Q: What does GGA-PBE give for a (11-20)-oriented surface of hexagonal NiHI [P6_3/mmc, #194] (11.1 Å slab)?
A: The work function Φ is 5.23 eV.

Q: What does GGA-PBE give for the (100) surface of C54 TiGe2 [Fddd] (3.7 Å film)?
A: The work function Φ is 3.96 eV.

Task: estimate the GGA-PBE result for a (110)-oriented surface of platinum (8.4 Å slab).
Answer: work function Φ 5.40 eV
Experiment gives it a work function of 5.5 eV (single crystal, (110) face).

Task: estimate the GGA-PBEsol result for a (100)-oriented surface of orthorhombic NiPdGe [Pmn2_1, #31] (3.9 Å slab).
Answer: work function Φ 4.82 eV

Task: estimate the GGA-PBE result for a (11-20)-oriented surface of rhombohedral WSiC2 [R3m, #160] (4.7 Å slab).
Answer: work function Φ 4.60 eV

Task: estimate the GGA-PBE result for a (110)-oriented surface of alpha-elemental iron (8.0 Å slab).
Answer: work function Φ 4.88 eV
When it is measured, the work function is 5 eV (single crystal, (110) face).

Q: What does GGA-PBE give for the (010) surface of TiIrO4 [Cmmm] (6.5 Å film)?
A: The work function Φ is 5.99 eV.

Q: What does GGA-PBE give for the (101) surface of tetragonal BaFe2As2 [I4/mmm] (7.6 Å film)?
A: The work function Φ is 3.17 eV.
In experiments on BaFe2As2 (122-type iron arsenide, I4/mmm), the work function is 1.8 eV ((001) face, photoemission spectroscopy).

Q: What does r²SCAN give for a (100)-oriented surface of tetragonal Pd2LaSb2 [P4/nmm, #129] (4.6 Å slab)?
A: The work function Φ is 4.33 eV.

Task: estimate the PBE+D3(BJ) result for a two-dimensional crystal of 3R-indium zinc sulfide (2-layer slab) (remark: doubtful).
Answer: work function Φ 3.85 eV

Task: estimate the GGA-PBE result for C substituting for N (site 2 of 2) in a sheet of ScNbN2Br2 (25% C) (remark: doubtful).
Answer: work function Φ 6.81 eV

Q: What does LDA give for a sheet of ZrTe2 [P-3m1] (3 layers)?
A: The work function Φ is 5.11 eV.